At the SevenNet-0 (machine-learned potential) level, Zr2CTl MAX phase (fixed Zr2CSn cell) shows an elastic stiffness coefficient c44 of 47.85 GPa, an isotropic Poisson ratio (VRH) of 0.342, an isotropic aggregate V_P of 4.524 km s⁻¹, a transverse elastic wave velocity in the polycrystal of 2.215 km s⁻¹ and a Debye characteristic temperature from elastic data of 281.2 K.

According to PET-MAD-S 1.6 (machine-learned potential), ZnGeAs2 in P-4m2 has a total energy with respect to the I-42d structure of 18.13 meV per atom.

According to DFT (PBEsol), Al2PtCo in P3m1 has an average volume per atom of 14 A^3/atom.

At the PBE+U level, TiLa2SnO6 in R-3 (remark: doubtful) shows a conduction-band effective mass of 2.77 m0.

At the r2SCAN meta-GGA level, AlIn3N3As in P3m1 shows an average volume per atom of 17 A^3/atom.

According to PET-MAD-S 1.6 (machine-learned potential), marcasite FeS2 in Pnnm (+2% biaxial strain in the (001) plane) has an average volume per atom of 14 A^3/atom. In experiments on unstrained FeS2 (Pnnm), the volume is 13.61 Å³/atom (diffraction).

At the vdW-DF level, TiSnS4 in P-3m1 shows an elastic stiffness coefficient c33 of 21.59 GPa and an elastic stiffness coefficient c44 of 6.32 GPa.

At the DFT (PBEsol) level, CsF in F-43m shows a bulk modulus B of 17 GPa. Experimentally, CsF (Fm-3m) has a bulk modulus of 25 GPa (295 K, average of room-temperature measurements in Landolt-Börnstein).